First-principles data

According to r2SCAN meta-GGA, LuFeCuGe2 (I-4m2, no. 119) has a volume of 16.2 Å³ per atom.

At the r2SCAN meta-GGA level, AgBi2S3Cl (P21/m, no. 11) shows a volume of 24.7 Å³ per atom. Experiment gives it a volume of 23.39 Å³/atom (diffraction).

According to rev-vdW-DF2, beta-PbO2 (P42/mnm, no. 136) has a volume of 14.6 Å³ per atom. When PbO2 (P42/mnm) is measured, the volume is 13.88 Å³/atom (diffraction).

At the r2SCAN meta-GGA level, γ-LiAlSiO4 shows a volume of 11.5 Å³ per atom. As measured, it has a volume of 11.67 Å³/atom (diffraction).

According to r²SCAN+rVV10, KHTeO3 (P21, no. 4) has a volume of 16.1 Å³ per atom.

At the r2SCAN meta-GGA level, RbBrClF (P4mm, no. 99) shows a volume of 28.5 Å³ per atom.

At the r2SCAN meta-GGA level, Zr3TeSe (I4mm, no. 107) shows a volume of 24.1 Å³ per atom.

At the r2SCAN meta-GGA level, NaTh3PbAs3 (Pm-3m, no. 221) shows a volume of 29.2 Å³ per atom.

At the r2SCAN meta-GGA level, AgI (R3m, no. 160) shows a volume of 30.2 Å³ per atom. As measured, AgI (P6mm) has a volume of 34.45 Å³/atom (diffraction).

According to r2SCAN meta-GGA, Ba5In2Ga3Bi (P-6m2, no. 187) has a volume of 33.7 Å³ per atom.

According to r2SCAN meta-GGA, Zr5AlSb3 (P63/mcm, no. 193) has a volume of 21.2 Å³ per atom.

According to r2SCAN meta-GGA, MgGe (P4/mmm, no. 123) has a volume of 18.8 Å³ per atom.

At the DFT (PBEsol) level, HfAs (P63/mmc) shows a volume of 19.7 Å³ per atom.

According to r²SCAN+rVV10, K2TiH6 (P-62m, no. 189) has a volume of 11.2 Å³ per atom.

At the r2SCAN meta-GGA level, ThZrSn (P4/nmm, no. 129) shows a volume of 27.7 Å³ per atom.

According to r2SCAN meta-GGA, SrPaPd2P2 (P-3m1, no. 164) has a volume of 20.5 Å³ per atom.

According to r²SCAN+rVV10, Ca2MgN2 (Cmc21, no. 36) has a volume of 14.6 Å³ per atom.

At the r²SCAN+rVV10 level, BaPd2P4 (I4/mmm, no. 139) shows a volume of 19.7 Å³ per atom.

According to r2SCAN meta-GGA, OsSbTe (P21/c, no. 14) has a volume of 22.5 Å³ per atom.

According to r²SCAN+rVV10, BaSb2S4 (P21) has a volume of 28.0 Å³ per atom. In experiments on BaSb2S4 (P21/c), the volume is 26.58 Å³/atom (diffraction).

According to r2SCAN meta-GGA, Cs2Al[B(OH)4](OH)4 (P42/n, no. 86) has a volume of 11.9 Å³ per atom.

According to r²SCAN+rVV10, LiSn2Se3 (Cmcm, no. 63) has a volume of 23.9 Å³ per atom.

According to r²SCAN+rVV10, Ca2P2Se6 (P21/c, no. 14) has a volume of 24.7 Å³ per atom. As measured, it has a volume of 24.90 Å³/atom (diffraction).

According to DFT (PBE), Lu3Zr2Bi3 (P63/mcm, no. 193) has a volume of 25.8 Å³ per atom.

According to HSE06 hybrid DFT, KClF4 (I4/mcm, no. 140) has a volume of 17.4 Å³ per atom.

According to r2SCAN meta-GGA, ThNiSi2 (Cmcm, no. 63) has a volume of 17.3 Å³ per atom.

According to r2SCAN meta-GGA, NaBaScH6 (F-43m, no. 216) has a volume of 15.2 Å³ per atom.

According to r²SCAN+rVV10, AuCl (Cmme, no. 67) has a volume of 24.4 Å³ per atom.

According to DFT (PBEsol), RuIrP (F-43m, no. 216) has a volume of 13.9 Å³ per atom.

At the HSE06 hybrid DFT level, CuPt-ordered InGaAs2 (R3m) shows a volume of 25.7 Å³ per atom.

According to r²SCAN+rVV10, Na3SnS3 (C2/m, no. 12) has a volume of 25.5 Å³ per atom.

At the r2SCAN meta-GGA level, MgBeIn2Te5 (P1, no. 1) shows a volume of 33.0 Å³ per atom.